[HSE] Ba2(O2)F2 (C2/m): theoretical smallest direct gap = 5.07 eV, theoretical E_gap with SO coupling = 5.07 eV
[r²SCAN] ScTi4N5 (I4/m), (310) surface: γ_surf = 1.46 J/m2
[r²SCAN] Sc3MgAg4 (R-3m): magnetic moment = 0.00 μB per atom
[r²SCAN] intermetallic Ti₃Ir₃Al₂ (R3m, No. 160): compression modulus = 208 GPa
[an optimally tuned hybrid (PBE-based)] bismuth cadmium aluminum oxide (BiCd₂AlO₆) (P2₁/c, No. 14): tuned short-range Hartree–Fock exchange fraction = 21.9 %, Wannier spread Ω of the orbital used for tuning = 1.00 Å²
[r²SCAN] Ca2Pt7ZnP3 (I-4m2): ρ_calc = 12.31 g/cc, energy relative to competing phases = -16 meV/atom, cohesive energy = 5.20 eV per atom, DOS(EF) = 0.29 per eV per atom
[r²SCAN+rVV10] Cs2NaAsBr6 (Fm-3m): ρ_calc = 4.22 g/cc, energy relative to competing phases = 25 meV/atom, cohesive energy = 2.87 eV per atom
[r²SCAN, quasi-harmonic to first order] Cu2BeSnS4 (I-42m): mean linear thermal expansion coefficient at 300 K from r2SCAN = 9.6 ppm/K, average linear thermal expansion coefficient from 300 to 1000 K calculated with r2SCAN = 10.9 ppm/K, average Grüneisen parameter at 300 K (r2SCAN) = 1.18, (∂P/∂T)_V at 300 K (r2SCAN) = 2.32 MPa/K
[r²SCAN+rVV10] calcium lanthanum sulfide (CaLa₅S₈) (I4̄, No. 82): average volume per atom = 23.5 Å3/atom
[r²SCAN] alpha-Ta₅Si₃ (I4/mcm, No. 140): average volume per atom = 15.8 Å3/atom [experiment: volume 15.76 Å³/atom (diffraction)]
[r²SCAN+rVV10] PbGeS₂ (Pmc2₁, No. 26), (110) slab: γ_surf = 0.44 J/m2
[HSEsol] lanthanum indium aluminum antimonide (LaIn₃Al₈Sb₁₂) (P1, No. 1): magnetic moment = 0.00 μB per atom
[r²SCAN] molybdenum osmium silicide (Mo₁₁OsSi₂₄) (P1, No. 1): ΔHf = -0.39 eV per atom
[r²SCAN+rVV10] sodium zinc fluoride (NaZn₂F₅) (Cmcm, No. 63), (021) slab: γ_surf = 0.57 J/m2
[r²SCAN] MgCuZn (Imma), (013) surface: γ_surf = 1.37 J/m2
[r²SCAN+rVV10] bismuth scandium sulfide (BiScS₃) (R3c, No. 161): average volume per atom = 23.7 Å3/atom
[HSE] Na₂TeO₃ (P2₁/c, No. 14): theoretical smallest direct gap = 4.60 eV, theoretical E_gap with SO coupling = 4.51 eV, ρ_calc = 4.18 g/cc, energy relative to competing phases = -61 meV/atom
[r²SCAN+U] iron titanium oxide (FeTiO₃) (P1̄, No. 2), (001) slab: E_ads (H₂O, metal/metalloid ion site) = -0.77 eV, E_ads (NH₃, metal/metalloid ion site) = -0.97 eV, H₂O adsorption energy minus NH₃ adsorption energy on a metal/metalloid cation = 0.20 eV
[r²SCAN] intermetallic WIr₂ (Pnma, No. 62), (210) slab: electron work function = 5.14 eV
[r²SCAN] Y3InN (Pm-3m), (100) surface (remark: on the Y2N side of (100), with the saddle 0.06 eV below the gas): dissociative adsorption barrier of gas-phase H₂ (r2SCAN) = 0 eV
[r²SCAN, without spin-orbit coupling, over all directions] ordered Ba₀.₇₅Sr₀.₂₅O (Pm3̄m, No. 221): CBM effective mass = 0.51 m_0
[r²SCAN] intermetallic Mg₃Au₂In (Pmc2₁, No. 26): ρ_calc = 8.17 g/cc, energy relative to competing phases = 17 meV/atom, cohesive energy = 2.87 eV per atom, DOS(EF) = 0.30 per eV per atom
[r²SCAN+U+rVV10] EuGdCuO4 (I4mm), (103) surface (remark: may be polar): γ_surf = 1.44 J/m2
[r²SCAN+rVV10] GdSiCl (P3̄m1, No. 164): compression modulus = 38 GPa
[r²SCAN+U] MnMg₂SbO₆ (P1, No. 1): magnetic moment = 0.00 μB per atom
[r²SCAN] intermetallic Fe₃₁Ga (Fm3̄m, No. 225): ΔHf = -0.02 eV per atom
[r²SCAN+rVV10] Na₃YC₃O₉ (Ama2, No. 40), (111) slab (remark: may be polar): γ_surf = 0.82 J/m2
[r²SCAN+rVV10, against HSE06's band edges] calcium platinum antimonide (Ca₃PtSb₂) (Pnma, No. 62), Hᵢ defect: E_f(H_i⁺, EF = E_VBM) = 1.31 eV
[r²SCAN] lead iridium oxide (Pb₆IrO₁₂) (R3̄, No. 148): average volume per atom = 14.1 Å3/atom
[HSE] InHgPTe (R3m, No. 160): theoretical smallest direct gap = 0.13 eV
[r²SCAN] gadolinium cobalt boride (GdCo₁₂B₆) (R3̄m, No. 166): compression modulus = 217 GPa
[RPBE] ordered Hf₀.₅Zr₀.₅C (P4/mmm, No. 123): O adsorption energy (RPBE) = 0.00 eV